Computed values

HSE06 predicts that tetragonal RbFeF3 (#140) has a calculated energy band gap of 4.2 eV. PBE gives orthorhombic TmAlF6 (#74) an average volume per atom of 19 Å3/atom. HSE06 gives monoclinic Li3ScCl6 (#5) a calculated energy band gap of 5.5 eV. Experimentally, YbMn2Sb2 (P-3m1) has a volume of 26.35 Å³/atom (diffraction). r2SCAN predicts that trigonal YbMn2Sb2 (#164) has an average volume per atom of 26 Å3/atom.